| crystal | symmetry | case | expt. | method | remark | result |
|---|---|---|---|---|---|---|
| Sc4CoNi3 | P4/mmm | (110) surface, slab thickness = 8.8 Å | - | HSE06 hybrid DFT | - | calculated band gap 0.0 eV |
| EuAu2Ge2 | I4/mmm | - | - | r2SCAN meta-GGA | - | density of states within about 0.2 eV of the Fermi level 0.759 states/eV per atom; spin polarisation near the Fermi level 62.80 %; largest spin moment on one atom 6.461 μB |
| Ag3TeS3 | P2_1/m | - | - | MS-B86bl | - | calculated band gap 0.0 eV |
| Ga3AlAs4 | Amm2 | - | Ga0.75Al0.25As (alloy, F-43m): band gap = 1.81 eV (film, 300 K, direct, reflectivity) | r2SCAN meta-GGA | - | calculated band gap 1.2 eV |
| pyrite-type platinum pernitride | - | Pb_{Pt}, 1 out of 16 | - | PET-MAD-S 1.6 (machine-learned potential) | - | substitution energy 2.3 eV |
| ordered In0.25Al0.75As0.75Sb0.25 | Amm2 | neutral Al_{As} (next to 3 Al and 1 In), 32-atom simulation cell | - | r2SCAN meta-GGA | - | mean outward shift of the defect site's first shell of neighbours 0.073 Å; largest shift of a host atom 0.185 Å |
| LiAg3Ru2O6 | C2/m | (010) surface, slab thickness = 4.4 Å | bulk LiAg3Ru2O6 (C2/m): band gap = 0.1 eV (powder, optical conductivity) | BEEF-vdW | - | calculated band gap 0.0 eV |
| Ti3V3Pt2 | R32 | - | - | rev-vdW-DF2 | - | density of states within about 0.4 eV of the Fermi level 0.913 states/eV per atom; energy of mixing from Ti3Pt and V3Pt in the Pm-3n structure -23.91 meV/atom |
| ZrCuAl | P-6m2 | (11-20) surface, slab thickness = 4.2 Å | - | HSE06 hybrid DFT | - | work function 4.1 eV |
| MoRuGe | P-6m2 | (11-20) surface, 10.5 Å film | - | HSEsol+SOC | - | calculated band gap 0.0 eV |
| CaGa2As2O7 | R32 | N substituting for O (2-fold site), 1 in 21 | - | r2SCAN meta-GGA | - | net spin moment of the cell 1 μB; largest spin moment on one atom 0.687 μB |
| In3Al3As4Sb2 | Cm | neutral v_{Sb} (next to 4 Al), supercell size: 36 atoms, reference: pure elements | - | revTPSS | doubtful: it includes the strain energy of another functional's geometry | defect formation energy 3.0 eV |